{"formula": "CaAgSeCl", "sg": "R-3m, no. 166", "case": "biaxially strained by -1.5% in the (0001) plane", "xc": "optB88-vdW", "calculated band-gap energy [eV]": 1.75}
{"formula": "Nb2MoCN2", "sg": "Amm2, no. 38", "xc": "DFT-HSE06", "average DOS within approximately ±0.4 eV of the Fermi level [states/eV per atom]": 0.123}
{"formula": "RbPbSbCl6", "sg": "P312, no. 149", "xc": "DFT-r2SCAN", "hole effective mass mh* harmonically averaged over directions [m0]": 3.175}
{"formula": "CoSn2", "sg": "I4/mcm", "case": "-3% uniaxial strain along [110]", "measured": "unstrained CoSn2 (I4/mcm): volume = 18.42 Å³/atom (diffraction)", "xc": "DFT-HSE06", "volume [A^3/atom]": 17.4}
{"formula": "CaPbCl2I2", "sg": "P-1, no. 2", "xc": "rVV10", "mass per unit volume [g cm⁻³]": 4.420, "nearest-neighbor distance averaged over all atoms [Å]": 2.918, "a-axis lattice constant [Å]": 6.991, "unit-cell edge length b [Å]": 8.730, "c lattice constant [Å]": 8.813, "average distance from the Ca site to its 5 nearest neighbors [Å]": 2.916}
{"formula": "ScNi4Au", "sg": "F-43m, no. 216", "case": "+1.2% axial strain in the [111] direction", "xc": "PET-MAD-S 1.6 (machine-learned potential)", "lowest optical phonon frequency at Γ (imaginary shown as negative) [cm⁻¹]": 114.3}
{"formula": "ZrTi2SnS8", "sg": "P2/m", "case": "-0.75% biaxial strain in the (001) plane", "xc": "HSE06+D3(BJ)", "calculated Eg^dir [eV]": 1.183}
{"formula": "FrAgS", "sg": "Cmcm, no. 63", "xc": "r2SCAN+D3(BJ)", "orientationally averaged electronic relative permittivity εr,∞": 4.139, "directionally averaged long-wavelength refractive index": 2.034}
{"formula": "TlAl3P4", "sg": "P3m1, no. 156", "xc": "GFN1-xTB (tight binding)", "lowest optical phonon frequency at Γ (imaginary shown as negative) [cm⁻¹]": 41.30}
{"formula": "ZnO (zinc oxide)", "sg": "I4/m, no. 87", "measured": "ZnO (P63mc): band gap = 3.2 eV (bulk)", "xc": "rVV10", "calculated band-gap energy [eV]": 0.91}
{"formula": "TlCu2InCl6", "sg": "R-3, no. 148", "xc": "GW (G0W0 from HSE06)", "calculated Eg^dir [eV]": 3.525}
{"formula": "Ir4Ga3Ge", "sg": "P4/mmm, no. 123", "case": "fixed Co4Ga3Ge cell", "xc": "DFT-HSE06", "calculated band-gap energy [eV]": 0.00}
{"formula": "Rb3WO3F3", "sg": "R3, no. 146", "xc": "DFT-PBEsol", "bulk modulus K [GPa]": 32}
{"formula": "Co2NiSn3", "sg": "C2/m", "case": "on the lattice of Co2NiAl3", "xc": "HISS+SOC", "calculated band-gap energy [eV]": 0.00}
{"formula": "IrIn6", "sg": "P4/mmm, no. 123", "case": "under 4 GPa pressure", "xc": "r2SCAN+SOC", "volume [A^3/atom]": 22.7}
{"formula": "RbKNaTiOF5", "sg": "Imm2, no. 44", "xc": "WC", "hole effective mass mh* harmonically averaged over directions [m0]": 3.910}
{"formula": "KNaI2Cl4", "sg": "P-1", "xc": "PET-MAD-S 1.6 (machine-learned potential)", "volume [A^3/atom]": 34.0}
{"formula": "Zr6WPt", "sg": "I4/mmm, no. 139", "case": "-0.8% axial strain in the [110] direction", "xc": "DFT-HSE06", "remark": "without LO-TO splitting", "top zone-centre optical mode [cm⁻¹]": 210}
{"formula": "Ga3Al2N2P3", "sg": "I-4m2, no. 119", "xc": "DFT-PBEsol", "remark": "without LO-TO splitting", "top zone-centre optical mode [cm⁻¹]": 549}
{"formula": "K2AlInTe4", "sg": "I-42m, no. 121", "xc": "DD-r2SCANH", "calculated band-gap energy [eV]": 2.53}
{"formula": "Y2ZrO3", "sg": "I4/mmm, no. 139", "xc": "TPSS", "remark": "doubtful", "average DOS within approximately ±0.2 eV of the Fermi level [states/eV per atom]": 0.325}
{"formula": "Cs2ZnH4", "sg": "I4/mmm", "xc": "AFQMC", "E_coh [eV atom⁻¹]": 1.895}
{"formula": "TiRu2RhAl2", "sg": "Cmmm, no. 65", "xc": "DFT-PBEsol", "average DOS within approximately ±0.2 eV of the Fermi level [states/eV per atom]": 0.415}
{"formula": "Y2SbTe", "sg": "R3m, no. 160", "xc": "vdW-DF-cx", "average DOS within approximately ±0.2 eV of the Fermi level [states/eV per atom]": 0.613, "average Fermi velocity [10⁵ m/s]": 3.482}